Computed values

In$_2$GaAl$_3$Sb$_6$ (space group Pm) was studied in r2SCAN+rVV10, where its calculated widest gap near the Fermi level equals 0.724 eV and its calculated gap between filled and empty levels equals 0.724 eV.
Within rMS-RPBEl, Ce substituting for La in LaVO4 (space group P21/c) (1 in 4) is found to have a calculated widest gap near the Fermi level of 3.213 eV and a calculated gap between filled and empty levels of 0.524 eV. Measurements on undoped LaVO4 (monoclinic monazite, P21/c) find a band gap of 3.5 eV (powder).
A neutral zinc antisite on the cadmium site (Zn$_\text{Cd}$) in CdZn$_3$Se$_4$ (space group R3m) (32-atom cell) was studied in DFT-PBEsol, where its calculated widest gap near the Fermi level equals 0.852 eV and its calculated gap between filled and empty levels equals 0.852 eV. As measured, CdZn3Se4 (alloy, F-43m) has a band gap of 2.46 eV (film, 15 K, photoluminescence).
Within rSCAN, Sb substituting for Sn in SiSn (space group F-43m) (1 in 16) is found to have a calculated widest gap near the Fermi level of 0.488 eV and a calculated gap between filled and empty levels of 0.000 eV.
Within DFT-PBEsol, a neutral sulfur-site vacancy (V$_\text{S}$) (next to 1 Cd and 3 Zn) in Cd$_2$Zn$_3$S$_3$Se$_2$ (space group Cm) (30-atom cell) is found to have a calculated widest gap near the Fermi level of 0.951 eV and a calculated gap between filled and empty levels of 0.951 eV.
Within SCAN0, a neutral phosphorus antisite on the gallium site (P$_\text{Ga}$) in Ga$_2$Al$_3$P$_3$Sb$_2$ (space group Imm2) (30-atom cell) is found to have a calculated widest gap near the Fermi level of 1.455 eV and a calculated gap between filled and empty levels of 1.455 eV.
Within r2SCAN+D3(BJ), sulfur-site selenium (Se$_\text{S}$) (site 2 of 3) in Sr$_2$SiS$_4$ (space group P2$_1$/m) (1 in 16) is found to have a calculated widest gap near the Fermi level of 3.288 eV and a calculated gap between filled and empty levels of 3.288 eV. Measurements on Sr2SiS4 (P21/m) find an optical gap of 4.35 eV (roughly, the onset of absorption, at an unstated temperature, by diffuse reflectance, on a powder).
Within PBEsol0, a neutral selenium-site vacancy (V$_\text{Se}$) in manganese monoselenide (MnSe) (space group I$\bar{4}$m2) (32-atom cell) is found to have a calculated widest gap near the Fermi level of 3.142 eV, a calculated gap between filled and empty levels of 3.142 eV, a net spin moment of the cell of 0.000 μB and a largest spin moment on one atom of 4.498 μB. In the lab, undoped MnSe (NaCl type, Fm-3m) shows a band gap of 2.5 eV.
Within DD-PBE0, hafnium-site zirconium (Zr$_\text{Hf}$) in NaLaHf$_2$O$_6$ (space group Imm2) (1 in 8) is found to have a calculated widest gap near the Fermi level of 6.227 eV and a calculated gap between filled and empty levels of 6.227 eV.
Within DD-r2SCANH, NaMgIrH$_6$ (space group F$\bar{4}$3m) is found to have a calculated widest gap near the Fermi level of 5.499 eV and a calculated gap between filled and empty levels of 5.499 eV.
A neutral hafnium antisite on the zirconium site (Hf$_\text{Zr}$) in a sheet of Hf$_3$Zr$_2$Se$_{10}$ (30-atom cell) was studied in DFT-r2SCAN, where its calculated widest gap near the Fermi level equals 0.757 eV and its calculated gap between filled and empty levels equals 0.757 eV.
Within DFT-HSE06, a neutral Ni vacancy (4-fold site) in NiSiO3 (space group C2/c) (40-atom cell) is found to have a calculated widest gap near the Fermi level of 1.557 eV, a calculated gap between filled and empty levels of 1.557 eV and a largest spin moment on one atom of 2.116 μB.